Computed values

Ir2 Pd1 Pt1 (space group P4/mmm) / SevenNet-l3i5 (machine-learned potential) / mean atomic volume 15 Å3/atom
Al3 Hf2 Ru1 (space group P6_3/mmc), ε_[11-20] = +2.4%, uniaxial / DFT-HSE06 / mean atomic volume 17 Å3/atom
Al6 As7 B1 (space group R3m) / PET-OMat-S (machine-learned potential) / mean atomic volume 22 Å3/atom
C14H14N4O4 (space group P-1), +3% biaxial strain in the (100) plane / r²SCAN+D3(BJ) / mean atomic volume 9 Å3/atom [experiment: unstrained C14H14N4O4 (P-1): volume = 9.93 Å³/atom (298 K, diffraction)]
O2 Sc1 (space group C2/m), -2.4% (001) biaxial strain / DFT-r2SCAN / mean atomic volume 10 Å3/atom
CoGe2 (space group Cmce), +3% biaxial strain in the (100) plane / MACE-MPA-0 (machine-learned potential) / mean atomic volume 15 Å3/atom
ordered In0.5Al0.5P0.5As0.5 (space group Pmm2) / PET-OMat-S (machine-learned potential) / mean atomic volume 25 Å3/atom
C10H6S2 (space group P-1), at 0.5 GPa / rVV10 / mean atomic volume 11 Å3/atom [experiment: C10H6S2 (P-1) at ambient pressure: volume = 11.80 Å³/atom (298 K, diffraction)]
K4NaLiB2P4 (space group Cm) / DFT-r2SCAN / mean atomic volume 26 Å3/atom
MnV5B8 (space group C2), -0.5% biaxial strain in the (100) plane / PET-OMat-S (machine-learned potential) / mean atomic volume 8 Å3/atom
In3 Pt2 (space group P-3m1) / AM05 / mean atomic volume 20 Å3/atom
NiCu15 (space group P-6m2) / DFT-PBEsol / mean atomic volume 11 Å3/atom